First-principles data

rock-salt scandium monosulfide in Fm-3m by PET-OMAD-S (machine-learned potential) -> longitudinal acoustic velocity (polycrystalline average) 6.976 km s⁻¹, shear sound speed (polycrystalline) 3.941 km s⁻¹, θ_D from elastic constants 507.3 K
hafnium trialuminide in Pm-3m, on the lattice of HfIr3 by DFT-PBEsol -> electron-phonon coupling constant λ 0.290, electronic mean free path at T = 300 K 15.32 nm
rutile magnesium fluoride by DFT-PBE -> average volume per atom 11.3 Å³ per atom [lab value: volume 10.73 Å³/atom (diffraction)]
delafossite CuGaO2 in R-3m, at 10 GPa by vdW-DF-cx -> lowest zone-centre optic mode frequency (negative when imaginary) 107.6 1/cm
ordered Sc0.5Al0.5N in P-4m2, -1.6% biaxial strain in the (001) plane by GW (G₀W₀@PBE) (remark: doubtful: the pseudopotential, basis or grid may have caused an error) -> calculated bandgap 3.29 eV
AlBN2 in P-4m2, +4.5% biaxial strain in the (001) plane, other dimensions held by DFT (LDA) -> strain energy per atom 58.06 meV atom⁻¹, mean in-plane normal stress in the tension-positive convention 23.76 GPa
gallium(III) phosphide, +1.6% biaxial strain in the (001) plane by DFT-PBEsol -> ν_VRH 0.229, longitudinal acoustic velocity (polycrystalline average) 6.019 km s⁻¹, shear sound speed (polycrystalline) 3.569 km s⁻¹, θ_D from elastic constants 430.4 K [lab value: unstrained GaP (F-43m): Poisson's ratio 0.31 (single crystal), longitudinal speed of sound 6.32 km/s (298 K), transverse speed of sound 3.75 km/s; unstrained GaP (zincblende, F-43m): Debye temperature 456 K]
delta-AuSn in P63/mmc, +0.8% biaxial strain in the (11-20) plane by PW91 -> average volume per atom 24.1 Å³ per atom [lab value: unstrained AuSn (P63/mmc): volume 22.35 Å³/atom (diffraction)]
ordered Mg0.5Zn0.5O in P4/mmm, +1.2% biaxial strain in the (001) plane by DFT-PBEsol -> C13 120.9 GPa, C33 296.8 GPa, C44 112.0 GPa, strain energy per atom 1.926 meV atom⁻¹, mean in-plane normal stress in the tension-positive convention 3.328 GPa, ν_VRH 0.263
BaAuAs in P63/mmc by DFT-PBEsol -> average volume per atom 26.5 Å³ per atom
SrBi2O6 in P-31m by MS2 -> calculated minimum vertical band gap 1.883 eV
BeZnS2 in P63mc by DFT-PBEsol -> directional harmonic mean hole mass ⟨1/m_h*⟩⁻¹ 0.541 mₑ, isotropic shear modulus μ (Hill approximation) 44.81 GPa, Young's modulus (Voigt–Reuss–Hill average) 114.5 GPa, C11 142.9 GPa, C12 57.81 GPa
Nb2CAs MAX phase in P63/mmc by PET-OMAD-S (machine-learned potential) -> isotropic shear modulus μ (Hill approximation) 117.3 GPa, Young's modulus (Voigt–Reuss–Hill average) 295.5 GPa, C11 319.5 GPa, C12 108.0 GPa, C13 165.9 GPa, C33 346.0 GPa
InBPSb in R3m, -1.5% biaxial strain in the (0001) plane by PBE+rVV10L -> calculated minimum vertical band gap 0.670 eV
BePd2 in I4/mmm by PET-OMAD-S (machine-learned potential) -> C44 69.34 GPa, ν_VRH 0.328, longitudinal acoustic velocity (polycrystalline average) 5.245 km s⁻¹, shear sound speed (polycrystalline) 2.651 km s⁻¹, θ_D from elastic constants 385.1 K
Pb2MgS3 in P-3m1 by DFT-PBEsol (remark: doubtful) -> static dielectric constant 56.2